Computed values

1. spinel Ni3O4: PET-OMat, harmonic (on a structure that the potential relaxed and DFT didn't) lowest Γ-point optical phonon frequency from a machine-learned potential (negative if imaginary) 99 1/cm, ω_max(Γ) (MLIP, no LO-TO splitting) 556 1/cm, MLIP-predicted frequency of the softest cell-doubling mode (negative for an unstable mode) 61 1/cm, frequency of the most unstable phonon mode with a machine-learned interatomic potential (negative, or 0 if all modes are stable) 0 1/cm, maximum phonon frequency (machine-learning potential) 566 1/cm, ⟨ω_ph⟩ (ML potential) 306 1/cm
2. Ag3SO4 (space group Fm-3m, No. 225): PET-MAD, harmonic (on a structure that the potential relaxed and DFT didn't) lowest Γ-point optical phonon frequency from a machine-learned potential (negative if imaginary) 52 1/cm, ω_max(Γ) (MLIP, no LO-TO splitting) 1039 1/cm, MLIP-predicted frequency of the softest cell-doubling mode (negative for an unstable mode) 38 1/cm, frequency of the most unstable phonon mode with a machine-learned interatomic potential (negative, or 0 if all modes are stable) 0 1/cm, maximum phonon frequency (machine-learning potential) 1087 1/cm, ⟨ω_ph⟩ (ML potential) 351 1/cm
3. NaBaVO4 (space group P-1, No. 2): a learned potential, harmonic, on a structure that the potential relaxed and DFT didn't lowest Γ-point optical phonon frequency from a machine-learned potential (negative if imaginary) -29 1/cm, ω_max(Γ) (MLIP, no LO-TO splitting) 906 1/cm, MLIP-predicted frequency of the softest cell-doubling mode (negative for an unstable mode) -45 1/cm, frequency of the most unstable phonon mode with a machine-learned interatomic potential (negative, or 0 if all modes are stable) -45 1/cm, maximum phonon frequency (machine-learning potential) 970 1/cm
4. Na2CuTaSe4 (space group P-42m, No. 111): a learned potential, harmonic, on a structure that the potential relaxed and DFT didn't lowest Γ-point optical phonon frequency from a machine-learned potential (negative if imaginary) -14 1/cm, ω_max(Γ) (MLIP, no LO-TO splitting) 285 1/cm, MLIP-predicted frequency of the softest cell-doubling mode (negative for an unstable mode) -14 1/cm, frequency of the most unstable phonon mode with a machine-learned interatomic potential (negative, or 0 if all modes are stable) -14 1/cm, maximum phonon frequency (machine-learning potential) 295 1/cm
5. CsSbS2 (space group C2/c, No. 15): a learned potential, harmonic, on a structure that the potential relaxed and DFT didn't lowest Γ-point optical phonon frequency from a machine-learned potential (negative if imaginary) 24 1/cm, ω_max(Γ) (MLIP, no LO-TO splitting) 351 1/cm, MLIP-predicted frequency of the softest cell-doubling mode (negative for an unstable mode) 6 1/cm, frequency of the most unstable phonon mode with a machine-learned interatomic potential (negative, or 0 if all modes are stable) 0 1/cm, maximum phonon frequency (machine-learning potential) 361 1/cm, ⟨ω_ph⟩ (ML potential) 148 1/cm
6. scheelite-type SrMoO4 (space group I41/a), element: Mo: PET-OMat, harmonic, on a structure that the potential relaxed and DFT didn't lowest Γ-point optical phonon frequency from a machine-learned potential (negative if imaginary) 93 1/cm, ω_max(Γ) (MLIP, no LO-TO splitting) 818 1/cm, MLIP-predicted frequency of the softest cell-doubling mode (negative for an unstable mode) 60 1/cm, frequency of the most unstable phonon mode with a machine-learned interatomic potential (negative, or 0 if all modes are stable) 0 1/cm, maximum phonon frequency (machine-learning potential) 848 1/cm, ⟨ω_ph⟩ (ML potential) 331 1/cm [experiment: highest zone-centre phonon 886 cm⁻¹ (powder, FT-Raman)]
7. Cs2U3Ge2O13 (space group R-3m, No. 166): PET-OMat, harmonic (on a structure that the potential relaxed and DFT didn't) lowest Γ-point optical phonon frequency from a machine-learned potential (negative if imaginary) -53 1/cm, ω_max(Γ) (MLIP, no LO-TO splitting) 892 1/cm, MLIP-predicted frequency of the softest cell-doubling mode (negative for an unstable mode) -72 1/cm, frequency of the most unstable phonon mode with a machine-learned interatomic potential (negative, or 0 if all modes are stable) -72 1/cm, maximum phonon frequency (machine-learning potential) 892 1/cm
8. Ti3N4 (space group C2/m, No. 12): a learned potential, harmonic, on a structure that the potential relaxed and DFT didn't lowest Γ-point optical phonon frequency from a machine-learned potential (negative if imaginary) 136 1/cm, ω_max(Γ) (MLIP, no LO-TO splitting) 790 1/cm, MLIP-predicted frequency of the softest cell-doubling mode (negative for an unstable mode) 89 1/cm, frequency of the most unstable phonon mode with a machine-learned interatomic potential (negative, or 0 if all modes are stable) 0 1/cm, maximum phonon frequency (machine-learning potential) 825 1/cm, ⟨ω_ph⟩ (ML potential) 424 1/cm
9. KSb3F10 (space group Cm, No. 8): PET-MAD, harmonic (on a structure that the potential relaxed and DFT didn't) lowest Γ-point optical phonon frequency from a machine-learned potential (negative if imaginary) 21 1/cm, ω_max(Γ) (MLIP, no LO-TO splitting) 564 1/cm, MLIP-predicted frequency of the softest cell-doubling mode (negative for an unstable mode) -16 1/cm, frequency of the most unstable phonon mode with a machine-learned interatomic potential (negative, or 0 if all modes are stable) -17 1/cm, maximum phonon frequency (machine-learning potential) 587 1/cm
10. LiAgO2 (space group C2/m, No. 12), element: Ag: PET-MAD, harmonic (on a structure that the potential relaxed and DFT didn't) lowest Γ-point optical phonon frequency from a machine-learned potential (negative if imaginary) 112 1/cm, ω_max(Γ) (MLIP, no LO-TO splitting) 574 1/cm, MLIP-predicted frequency of the softest cell-doubling mode (negative for an unstable mode) 62 1/cm, maximum phonon frequency (machine-learning potential) 651 1/cm
11. NaPuF4 (space group P-6, No. 174): PET-OMat, harmonic, on a structure that the potential relaxed and DFT didn't lowest Γ-point optical phonon frequency from a machine-learned potential (negative if imaginary) -32 1/cm, ω_max(Γ) (MLIP, no LO-TO splitting) 352 1/cm, MLIP-predicted frequency of the softest cell-doubling mode (negative for an unstable mode) -37 1/cm, frequency of the most unstable phonon mode with a machine-learned interatomic potential (negative, or 0 if all modes are stable) -37 1/cm, maximum phonon frequency (machine-learning potential) 356 1/cm
12. Zr2N2Te (space group I4/mmm, No. 139): PET-MAD, harmonic (on a structure that the potential relaxed and DFT didn't) lowest Γ-point optical phonon frequency from a machine-learned potential (negative if imaginary) 54 1/cm, ω_max(Γ) (MLIP, no LO-TO splitting) 677 1/cm, MLIP-predicted frequency of the softest cell-doubling mode (negative for an unstable mode) -31 1/cm, frequency of the most unstable phonon mode with a machine-learned interatomic potential (negative, or 0 if all modes are stable) -31 1/cm, maximum phonon frequency (machine-learning potential) 762 1/cm
13. BaLuCuFeO5 (space group P4mm, No. 99), element: Fe: PET-OMat, harmonic, on a structure that the potential relaxed and DFT didn't lowest Γ-point optical phonon frequency from a machine-learned potential (negative if imaginary) 74 1/cm, ω_max(Γ) (MLIP, no LO-TO splitting) 605 1/cm, MLIP-predicted frequency of the softest cell-doubling mode (negative for an unstable mode) -115 1/cm, frequency of the most unstable phonon mode with a machine-learned interatomic potential (negative, or 0 if all modes are stable) -115 1/cm, maximum phonon frequency (machine-learning potential) 661 1/cm
14. CdCoTc2O6 (space group R3, No. 146): a learned potential, harmonic, on a structure that the potential relaxed and DFT didn't lowest Γ-point optical phonon frequency from a machine-learned potential (negative if imaginary) 92 1/cm, ω_max(Γ) (MLIP, no LO-TO splitting) 732 1/cm, MLIP-predicted frequency of the softest cell-doubling mode (negative for an unstable mode) 70 1/cm, frequency of the most unstable phonon mode with a machine-learned interatomic potential (negative, or 0 if all modes are stable) 0 1/cm, maximum phonon frequency (machine-learning potential) 732 1/cm, ⟨ω_ph⟩ (ML potential) 347 1/cm
15. Ag3BiS3 (space group P-1, No. 2): PET-MAD, harmonic, on a structure that the potential relaxed and DFT didn't lowest Γ-point optical phonon frequency from a machine-learned potential (negative if imaginary) 27 1/cm, ω_max(Γ) (MLIP, no LO-TO splitting) 294 1/cm, MLIP-predicted frequency of the softest cell-doubling mode (negative for an unstable mode) 16 1/cm, frequency of the most unstable phonon mode with a machine-learned interatomic potential (negative, or 0 if all modes are stable) 0 1/cm, maximum phonon frequency (machine-learning potential) 306 1/cm, ⟨ω_ph⟩ (ML potential) 132 1/cm
16. Ca2Al2O5 (space group Pmc21, No. 26): a learned potential, harmonic, on a structure that the potential relaxed and DFT didn't lowest Γ-point optical phonon frequency from a machine-learned potential (negative if imaginary) 131 1/cm, ω_max(Γ) (MLIP, no LO-TO splitting) 837 1/cm, MLIP-predicted frequency of the softest cell-doubling mode (negative for an unstable mode) -15 1/cm, frequency of the most unstable phonon mode with a machine-learned interatomic potential (negative, or 0 if all modes are stable) -15 1/cm, maximum phonon frequency (machine-learning potential) 921 1/cm
17. BeCrO4 (space group I-4): PET-MAD, harmonic (on a structure that the potential relaxed and DFT didn't) lowest Γ-point optical phonon frequency from a machine-learned potential (negative if imaginary) 124 1/cm, ω_max(Γ) (MLIP, no LO-TO splitting) 966 1/cm, MLIP-predicted frequency of the softest cell-doubling mode (negative for an unstable mode) 31 1/cm, frequency of the most unstable phonon mode with a machine-learned interatomic potential (negative, or 0 if all modes are stable) 0 1/cm, maximum phonon frequency (machine-learning potential) 1054 1/cm, ⟨ω_ph⟩ (ML potential) 478 1/cm
18. CaCN2 (space group I4/mcm, No. 140): a learned potential, harmonic, on a structure that the potential relaxed and DFT didn't lowest Γ-point optical phonon frequency from a machine-learned potential (negative if imaginary) 171 1/cm, ω_max(Γ) (MLIP, no LO-TO splitting) 2014 1/cm, MLIP-predicted frequency of the softest cell-doubling mode (negative for an unstable mode) 111 1/cm, frequency of the most unstable phonon mode with a machine-learned interatomic potential (negative, or 0 if all modes are stable) 0 1/cm, maximum phonon frequency (machine-learning potential) 2115 1/cm, ⟨ω_ph⟩ (ML potential) 551 1/cm [experiment: CaCN2 (R-3m): highest zone-centre phonon 2031 cm⁻¹ (powder, IR absorption)]
19. Zr8CuCd (space group P4/mmm, No. 123): PET-MAD, harmonic (on a structure that the potential relaxed and DFT didn't) lowest Γ-point optical phonon frequency from a machine-learned potential (negative if imaginary) 39 1/cm, ω_max(Γ) (MLIP, no LO-TO splitting) 194 1/cm, MLIP-predicted frequency of the softest cell-doubling mode (negative for an unstable mode) 20 1/cm, frequency of the most unstable phonon mode with a machine-learned interatomic potential (negative, or 0 if all modes are stable) 0 1/cm, maximum phonon frequency (machine-learning potential) 198 1/cm, ⟨ω_ph⟩ (ML potential) 121 1/cm
20. CrFe2SnGe2 (space group Cmmm, No. 65): a learned potential, harmonic, on a structure that the potential relaxed and DFT didn't lowest Γ-point optical phonon frequency from a machine-learned potential (negative if imaginary) 89 1/cm, ω_max(Γ) (MLIP, no LO-TO splitting) 329 1/cm, MLIP-predicted frequency of the softest cell-doubling mode (negative for an unstable mode) 51 1/cm, frequency of the most unstable phonon mode with a machine-learned interatomic potential (negative, or 0 if all modes are stable) 0 1/cm, maximum phonon frequency (machine-learning potential) 329 1/cm, ⟨ω_ph⟩ (ML potential) 190 1/cm
21. Ba3VO3(BO3) (space group P-3, No. 147): a learned potential, harmonic, on a structure that the potential relaxed and DFT didn't lowest Γ-point optical phonon frequency from a machine-learned potential (negative if imaginary) -195 1/cm, ω_max(Γ) (MLIP, no LO-TO splitting) 1217 1/cm, MLIP-predicted frequency of the softest cell-doubling mode (negative for an unstable mode) -195 1/cm, frequency of the most unstable phonon mode with a machine-learned interatomic potential (negative, or 0 if all modes are stable) -195 1/cm, maximum phonon frequency (machine-learning potential) 1233 1/cm
22. SCl3F3 (space group I-4, No. 82): a learned potential, harmonic, on a structure that the potential relaxed and DFT didn't lowest Γ-point optical phonon frequency from a machine-learned potential (negative if imaginary) 15 1/cm, ω_max(Γ) (MLIP, no LO-TO splitting) 834 1/cm, MLIP-predicted frequency of the softest cell-doubling mode (negative for an unstable mode) -12 1/cm, maximum phonon frequency (machine-learning potential) 853 1/cm
23. NdTaO4 (space group Cmc21, No. 36): a learned potential, harmonic, on a structure that the potential relaxed and DFT didn't lowest Γ-point optical phonon frequency from a machine-learned potential (negative if imaginary) 62 1/cm, ω_max(Γ) (MLIP, no LO-TO splitting) 840 1/cm, MLIP-predicted frequency of the softest cell-doubling mode (negative for an unstable mode) -62 1/cm, frequency of the most unstable phonon mode with a machine-learned interatomic potential (negative, or 0 if all modes are stable) -65 1/cm, maximum phonon frequency (machine-learning potential) 929 1/cm
24. ThMnSbN (space group P4/nmm), element: N: PET-OMat, harmonic (on a structure that the potential relaxed and DFT didn't) lowest Γ-point optical phonon frequency from a machine-learned potential (negative if imaginary) 69 1/cm, ω_max(Γ) (MLIP, no LO-TO splitting) 454 1/cm, MLIP-predicted frequency of the softest cell-doubling mode (negative for an unstable mode) 36 1/cm, frequency of the most unstable phonon mode with a machine-learned interatomic potential (negative, or 0 if all modes are stable) 0 1/cm, maximum phonon frequency (machine-learning potential) 573 1/cm, ⟨ω_ph⟩ (ML potential) 203 1/cm
25. Cs2RbCaF5 (space group Pmm2, No. 25): PET-MAD, harmonic, on a structure that the potential relaxed and DFT didn't lowest Γ-point optical phonon frequency from a machine-learned potential (negative if imaginary) 45 1/cm, ω_max(Γ) (MLIP, no LO-TO splitting) 419 1/cm, MLIP-predicted frequency of the softest cell-doubling mode (negative for an unstable mode) -8 1/cm, maximum phonon frequency (machine-learning potential) 470 1/cm
26. Cs2RbI3 (space group C2/m, No. 12): a learned potential, harmonic, on a structure that the potential relaxed and DFT didn't lowest Γ-point optical phonon frequency from a machine-learned potential (negative if imaginary) 32 1/cm, ω_max(Γ) (MLIP, no LO-TO splitting) 81 1/cm, MLIP-predicted frequency of the softest cell-doubling mode (negative for an unstable mode) 17 1/cm, frequency of the most unstable phonon mode with a machine-learned interatomic potential (negative, or 0 if all modes are stable) 0 1/cm, maximum phonon frequency (machine-learning potential) 97 1/cm, ⟨ω_ph⟩ (ML potential) 56 1/cm
27. Sn2SbSe2I3 (space group Cmc21, No. 36): a learned potential, harmonic, on a structure that the potential relaxed and DFT didn't lowest Γ-point optical phonon frequency from a machine-learned potential (negative if imaginary) 17 1/cm, ω_max(Γ) (MLIP, no LO-TO splitting) 230 1/cm, MLIP-predicted frequency of the softest cell-doubling mode (negative for an unstable mode) 12 1/cm, frequency of the most unstable phonon mode with a machine-learned interatomic potential (negative, or 0 if all modes are stable) 0 1/cm, maximum phonon frequency (machine-learning potential) 233 1/cm, ⟨ω_ph⟩ (ML potential) 94 1/cm
28. Rb3KHgSe3 (space group P31c, No. 159): PET-MAD, harmonic (on a structure that the potential relaxed and DFT didn't) lowest Γ-point optical phonon frequency from a machine-learned potential (negative if imaginary) -22 1/cm, ω_max(Γ) (MLIP, no LO-TO splitting) 180 1/cm, MLIP-predicted frequency of the softest cell-doubling mode (negative for an unstable mode) -18 1/cm, frequency of the most unstable phonon mode with a machine-learned interatomic potential (negative, or 0 if all modes are stable) -22 1/cm, maximum phonon frequency (machine-learning potential) 193 1/cm
29. Ag4P2O7 (space group Fmm2): PET-MAD, harmonic (on a structure that the potential relaxed and DFT didn't) lowest Γ-point optical phonon frequency from a machine-learned potential (negative if imaginary) -7 1/cm, ω_max(Γ) (MLIP, no LO-TO splitting) 1039 1/cm, MLIP-predicted frequency of the softest cell-doubling mode (negative for an unstable mode) -19 1/cm, frequency of the most unstable phonon mode with a machine-learned interatomic potential (negative, or 0 if all modes are stable) -19 1/cm, maximum phonon frequency (machine-learning potential) 1091 1/cm
30. As5N2S8Br5 (space group P1, No. 1): PET-MAD, harmonic (on a structure that the potential relaxed and DFT didn't) lowest Γ-point optical phonon frequency from a machine-learned potential (negative if imaginary) 15 1/cm, ω_max(Γ) (MLIP, no LO-TO splitting) 1001 1/cm, MLIP-predicted frequency of the softest cell-doubling mode (negative for an unstable mode) 7 1/cm, maximum phonon frequency (machine-learning potential) 1001 1/cm
31. UAlSi (space group P6/mmm, No. 191): PET-OMat, harmonic, on a structure that the potential relaxed and DFT didn't lowest Γ-point optical phonon frequency from a machine-learned potential (negative if imaginary) 101 1/cm, ω_max(Γ) (MLIP, no LO-TO splitting) 456 1/cm, MLIP-predicted frequency of the softest cell-doubling mode (negative for an unstable mode) 43 1/cm, frequency of the most unstable phonon mode with a machine-learned interatomic potential (negative, or 0 if all modes are stable) 0 1/cm, maximum phonon frequency (machine-learning potential) 469 1/cm, ⟨ω_ph⟩ (ML potential) 206 1/cm
32. BaTiO3 (space group C2221, No. 20): a learned potential, harmonic, on a structure that the potential relaxed and DFT didn't lowest Γ-point optical phonon frequency from a machine-learned potential (negative if imaginary) -14 1/cm, ω_max(Γ) (MLIP, no LO-TO splitting) 814 1/cm, MLIP-predicted frequency of the softest cell-doubling mode (negative for an unstable mode) 15 1/cm, frequency of the most unstable phonon mode with a machine-learned interatomic potential (negative, or 0 if all modes are stable) -14 1/cm, maximum phonon frequency (machine-learning potential) 814 1/cm [experiment: BaTiO3 (tetragonal perovskite, P4mm): highest zone-centre phonon 520 cm⁻¹ (powder, 300 K, Raman spectroscopy)]